First-principles data

Measurements on BaTiO3 (Pm-3m) find a band gap of 3.41 eV (thermal gap from high-temperature equilibrium conductivity (above 600 C), conductivity minimum vs PO2). Within GW (G0W0@PBE), cubic BaTiO3 (Pm-3m) is found to have a theoretical direct band gap of 3.186 eV.
BaSr2Sn3O9 (P4/mmm) was studied in HSEsol, where its theoretical direct band gap equals 3.042 eV.
Li2BiNbO6 (R-3) was studied in r²SCAN, where its theoretical direct band gap equals 1.780 eV.
When InP (F-43m) is measured, the band gap is 1.3 eV (p-type). Within HSE, cubic indium phosphide (F-43m) (+2% biaxial (001) strain at constant perpendicular cell length) is found to have a theoretical direct band gap of 1.023 eV.
When unstrained ZnTe (F-43m) is measured, the band gap is 2.26 eV (bulk). ZnTe (F-43m) (-1% biaxial strain in the (110) plane) was studied in PW91, where its theoretical direct band gap equals 1.044 eV.
Within GLLB-SC, a 2D form of InOCl (indium oxychloride) (biaxially strained in plane by -1.2%) is found to have a theoretical direct band gap of 5.042 eV.
Within GGA-PBEsol, Ga5AlP6 (Cm) is found to have a theoretical direct band gap of 1.387 eV.
Within HSE06@PBE, K2TaNbO6 (Pm) (+4.5% uniaxial deformation along [001]) is found to have a theoretical direct band gap of 4.455 eV.
CdZnGe2O6 (R3) was studied in GW (G0W0@PBE), where its theoretical direct band gap equals 3.720 eV.
Al2NP (P3m1) (+1% biaxial (0001) strain at constant perpendicular cell length) was studied in HSE, where its theoretical direct band gap equals 0.237 eV.
Within GW (G0W0@PBEsol), SiGe (Pnma) (remark: doubtful: the step to a band edge, which was taken from another method's bands, may not hold here) is found to have a theoretical direct band gap of 0.734 eV.
K3TaNb2O9 (Cm) (+2% biaxial (100) strain at constant perpendicular cell length) was studied in GGA-PBE, where its theoretical direct band gap equals 2.723 eV.
Experiment gives unstrained SiC (cubic, F-43m) a smallest direct gap of 6.0 eV (300 K). Within HSE06@PBE, wurtzite silicon carbide (+0.75% biaxial strain parallel to (0001)) is found to have a theoretical direct band gap of 4.969 eV.
Within SCAN, Ga2AlPAs2 (P3m1) (+1.5% biaxial strain in the (11-20) plane) is found to have a theoretical direct band gap of 1.073 eV.
ordered Mg0.75Zn0.25Te (Cmmm) was studied in HSE06@PBE, where its theoretical direct band gap equals 0.900 eV.
Within GGA-PBE, Tl3Cu5O4 (C2) is found to have a theoretical direct band gap of 0.903 eV.
Within GW (G0W0@PBE), ordered Hf0.5Ti0.5O2 (I-4m2) is found to have a theoretical direct band gap of 4.265 eV.
Within HSE, Cu2GaAlO4 (P-3m1) is found to have a theoretical direct band gap of 4.031 eV.
Experiment gives ZrO2 (monoclinic, P21/c) a smallest direct gap of 5.3 eV (electron energy loss spectroscopy). Within HSE03, anatase-type zirconia (I41/amd) is found to have a theoretical direct band gap of 5.606 eV.
Ge4SnSiN8 (R3m) (+1% biaxial (0001) strain at constant perpendicular cell length) was studied in HSE06+D3(BJ), where its theoretical direct band gap equals 2.742 eV.
Within HSE, GaScO3 (Cm) (at the lattice parameters of GaAlO3) is found to have a theoretical direct band gap of 5.485 eV.
As measured, In0.5Al0.5N (alloy, wurtzite, P63mc) has an optical gap of 2.56 eV (film, sputtered on sapphire, degenerate n-type 10^20-10^21 cm-3, Burstein-Moss shifted). ordered In0.5Al0.5N (P3m1) (-1% biaxial strain parallel to (0001)) was studied in GW (G0W0@PBE), where its theoretical direct band gap equals 1.677 eV.
Within GGA-PBEsol, Ag2TaNbO6 (R3) (-1% biaxial strain parallel to (0001)) is found to have a theoretical direct band gap of 1.601 eV.
cubic potassium germanium iodide was studied in r²SCAN, where its theoretical direct band gap equals 0.457 eV.